ZrGeSi2O8 (C2) by MACE-MPA-0+D3(BJ) (machine-learned potential) => shear modulus (Hill average) 17.07 GPa, Young's modulus (Hill average) 34.73 GPa, Poisson's ratio (Hill average) 0.017, longitudinal speed of sound in a polycrystal 3.327 km/s, transverse speed of sound in a polycrystal 2.332 km/s, elastic Debye temperature 303.4 K
zinc-blende gallium antimonide by GGA-PBE => shear modulus (Hill average) 28.36 GPa, Young's modulus (Hill average) 69.69 GPa, elastic constant C11 69.87 GPa, elastic constant C12 29.26 GPa, elastic constant C44 35.47 GPa, Poisson's ratio (Hill average) 0.229; vs observed: shear modulus 34.2 GPa (isotropic average of measured elastic constants), Young's modulus 76 GPa (cubic, 298 K), C11 88.5 GPa (ZnS type, single crystal, adiabatic), C12 40.2 GPa (zincblende, 300 K), C44 43.2 GPa (300 K), Poisson's ratio 0.31 (zincblende)
monoclinic Ru2GeSi (P21/m, monoclinic) by PET-OMat-S (machine-learned potential) => shear modulus (Hill average) 87.89 GPa, Young's modulus (Hill average) 228.9 GPa, Poisson's ratio (Hill average) 0.302, longitudinal speed of sound in a polycrystal 5.943 km/s, transverse speed of sound in a polycrystal 3.165 km/s, elastic Debye temperature 433.4 K
trigonal Y3AlN4 (P3m1, trigonal), with the lattice vectors of In3AlN4 by PET-OMAD-S (machine-learned potential) => shear modulus (Hill average) 22.71 GPa, Young's modulus (Hill average) 65.50 GPa, elastic constant C11 222.9 GPa, elastic constant C12 171.1 GPa, elastic constant C13 165.7 GPa, elastic constant C33 242.4 GPa
trigonal K2PdC2 (P-3m1, trigonal) by DFT-LDA => shear modulus (Hill average) 18.24 GPa, Young's modulus (Hill average) 48.04 GPa, elastic constant C11 44.07 GPa, elastic constant C12 22.05 GPa, elastic constant C13 13.33 GPa
tetragonal Sc4GaN5 (I4/mmm, tetragonal) by SevenNet-l3i5 (machine-learned potential) => shear modulus (Hill average) 126.1 GPa, Young's modulus (Hill average) 312.2 GPa, elastic constant C11 368.9 GPa, elastic constant C12 92.75 GPa, elastic constant C13 129.7 GPa, elastic constant C33 344.8 GPa
beta-silicon carbide by Tersoff (force field) => shear modulus (Hill average) 181.4 GPa, Young's modulus (Hill average) 428.6 GPa, energy relative to the P63mc structure 0.00 meV/atom, Poisson's ratio (Hill average) 0.181, Vickers hardness (empirical estimate) 27.39 GPa, longitudinal speed of sound in a polycrystal 12.04 km/s; vs observed: shear modulus 192 GPa (zinc blende (3C, beta), quoted earlier experiment), Young's modulus 490 GPa (β, polycrystal, CVD material), Poisson's ratio 0.2 (chemical vapour deposited), microindentation hardness 25.5 GPa (β), longitudinal speed of sound 11.2 km/s (cubic)
tetragonal NbTiO4 (P4/mmm, tetragonal) by MACE-MPA-0 (machine-learned potential) => shear modulus (Hill average) 57.59 GPa, Young's modulus (Hill average) 160.0 GPa, elastic constant C11 324.6 GPa, elastic constant C12 276.5 GPa, elastic constant C13 113.9 GPa, elastic constant C33 503.3 GPa